| compound | space group | theory | remark | result | measured |
|---|---|---|---|---|---|
| Pb<sub>2</sub>BeF<sub>6</sub> | P-3m1, #164 | DFT-HSE06 | - | calculated band gap 6.37 eV | - |
| NaAu<sub>2</sub>Sn | Cmcm, #63 | DFT-r2SCAN | - | calculated band gap 0.00 eV | - |
| antimony(III) oxyfluoride | C222<sub>1</sub>, #20 | DFT-PBE | - | magnetic moment per atom 0.00 Bohr magnetons per atom | - |
| AlCrWO<sub>6</sub> | P4<sub>2</sub>nm, #102 | r2SCAN+U, at 300 K with vibrations | - | finite-temperature volume V at 300 K (r²SCAN+U, vibrations included) 10.09 A^3/atom | - |
| Cs<sub>2</sub>ZrTe<sub>3</sub> | Cmcm, #63 | DFT-PBE | - | average volume per atom 46.8 A^3/atom | - |
| thallium magnesium chloride | Pnma, #62 | DFT-r2SCAN | - | calculated band gap 3.27 eV | - |
| monoclinic potassium tetrafluoroargentate(II) | - | DFT-r2SCAN | - | average volume per atom 17.8 A^3/atom | K2AgF4 (Cmce): volume 17.95 Å³/atom (200 K, diffraction) |
| LiAgIn<sub>2</sub>Se<sub>4</sub> | P222<sub>1</sub>, #17 | DFT-HSE06 | - | calculated minimum direct band gap 1.67 eV | - |
| BaAs<sub>2</sub> | Pc, #7 | DFT-PBE | - | volumetric mass density 5.25 g/cm3; energy relative to competing phases 3 meV/atom; cohesive energy per atom 3.42 eV/atom | - |
| LiEuAs | P-6m2, #187 | DFT-r2SCAN | - | formation energy -1.12 eV/atom | - |
| Mg<sub>3</sub>PoS<sub>2</sub> | Cmc2<sub>1</sub>, #36 | DFT-r2SCAN | - | high-frequency dielectric constant ε<sub>∞</sub> (r2SCAN) 4.71 | - |
| Li<sub>2</sub>Mn<sub>3</sub>Te<sub>4</sub> | C2/m, #12 | r2SCAN+rVV10 | - | average volume per atom 26.5 A^3/atom | - |
| boron monoselenide | R-3m, #166 | DFT-r2SCAN | - | K<sub>0</sub> 38 GPa | - |
| EuMgF4 | Cmc21 | DFT-PBE | - | calculated band gap 0.17 eV | - |
| MnPb<sub>4</sub> | P-3m1, #164 | DFT-r2SCAN | - | maximum magnetic moment on an individual atom 4.33 μB; magnetization 0.00 T; magnitude of the spin polarization at the Fermi level 0.0 %; E(lowest non-FM order) − E(FM) -10 meV per magnetic atom | - |
| Zr<sub>2</sub>N | P4<sub>2</sub>/mnm, #136 | DFT-r2SCAN | - | K<sub>0</sub> 184 GPa | - |
| LiHg<sub>2</sub>TiF<sub>6</sub> | P-1, #2 | r2SCAN+U | - | formation energy -2.72 eV/atom | - |
| Sr<sub>2</sub>LaN<sub>2</sub> | P6<sub>3</sub>/mmc, #194 | r2SCAN+rVV10 | - | volumetric mass density 4.56 g/cm3; energy relative to competing phases 11 meV/atom; cohesive energy per atom 4.59 eV/atom; DOS(E<sub>F</sub>) 0.18 per eV per atom | - |
| Ba<sub>2</sub>NbMoO<sub>6</sub> | Fm-3m, #225 | DFT-HSE06 | - | average volume per atom 13.7 A^3/atom | - |
| PbCl2-type strontium fluoride | - | DFT-r2SCAN | - | average volume per atom 14.7 A^3/atom | SrF2 (Fm-3m): volume 16.26 Å³/atom (diffraction) |
| Cs2AgRhCl6 | Fm-3m | HSE06 with spin-orbit coupling | - | HSE06 band-gap energy (SOC included) 2.20 eV; valence-band-edge spin splitting calculated with HSE06 0.000 meV; α<sub>R</sub> (VBM, HSE06) 0.00 eV Å; CBM spin splitting (HSE06) 0.000 meV; Rashba spin-orbit coupling parameter at the bottom of the conduction band in HSE06 0.00 eV Å; valley splitting Δ<sub>v</sub> of the valence band edge at the HSE06 level 0.000 meV | - |
| BiMnS2Cl | Pnma | DFT-r2SCAN | - | calculated minimum direct band gap 2.18 eV | - |
| DyPdCd | P-62m, #189 | DFT-PBE | 4f moments left out | magnetic moment per atom 0.00 Bohr magnetons per atom | - |
| NbSb | P63/mmc | DFT-PBE | - | formation energy -0.14 eV/atom | - |